Simulation summary

[r2SCAN] tetra-auricupride (AuCu): calculated electronic band gap = 0.0 eV
[HSE06] orthorhombic LaZnInGa2 (space group Imm2, orthorhombic), at the lattice parameters of LaAuInGa2: calculated electronic band gap = 0.0 eV
[DD-PBE0] CrVO4-type InVO4: calculated electronic band gap = 5.6 eV
[DD-RSH-CAM] tetragonal Ag2ScBO4 (space group I-4, tetragonal): calculated electronic band gap = 3.5 eV
[HSEsol] monoclinic Ta2NbRu6Pt3 (space group C2/m, monoclinic), pressurized to 6 GPa: calculated electronic band gap = 0.0 eV
[HSE06] tetragonal CaMgZn2Al (space group I-4m2, tetragonal), under biaxial strain of +1.5% in the (001) plane, other dimensions fixed: calculated electronic band gap = 0.0 eV
[SCAN] cubic Ni4N (space group Pm-3m, cubic), -1.2% (001) biaxial strain: calculated electronic band gap = 0.0 eV
[GW (G0W0 from r²SCAN)] monoclinic KSeO2F (space group P21/m, monoclinic), +1.6% uniaxial strain parallel to [100]: calculated electronic band gap = 7.1 eV
[DD-RSH-CAM+SOC] tetragonal Pb2SeTe (space group I-42d, tetragonal): calculated electronic band gap = 0.8 eV [measured: PbSe0.5Te0.5 (alloy, Fm-3m): band gap = 0.3 eV (300 K, optical gap)]
[HSE06] tetragonal BaRh2P2 (space group I4/mmm, tetragonal): calculated electronic band gap = 0.0 eV [measured: band gap = 0 eV (a metal, no gap)]
[CAM-B3LYP] monoclinic Bi2Se3 (space group P21/m, monoclinic): calculated electronic band gap = 3.8 eV [measured: Bi2Se3 (quintuple-layer structure, R-3m): band gap = 0.3 eV (ARPES)]
[SCAN] tetragonal MgHf2Sn (space group P4/mmm, tetragonal): calculated electronic band gap = 0.0 eV
[evGW@r²SCAN] orthorhombic K2PdClBr3 (space group Amm2, orthorhombic): calculated electronic band gap = 4.5 eV
[r2SCAN] Au3Cu (space group Pm-3m), -2% biaxial strain in the (110) plane: calculated electronic band gap = 0.0 eV [measured: unstrained Au3Cu (ordered L1_2, Pm-3m): band gap = 0 eV (metallic, no gap)]
[HSE06] Fe5Ga (space group Cmmm), -1.6% biaxial strain in the (001) plane: calculated electronic band gap = 0.0 eV
[DD-RSH-CAM] wurtzite ZnTe, [0001] axis strained by +4.5%, remaining dimensions unchanged: calculated electronic band gap = 2.1 eV [measured: ZnTe (P63mc): band gap = 2.3 eV (nanostructure, micro-photoluminescence of single nanowires at room temperature)]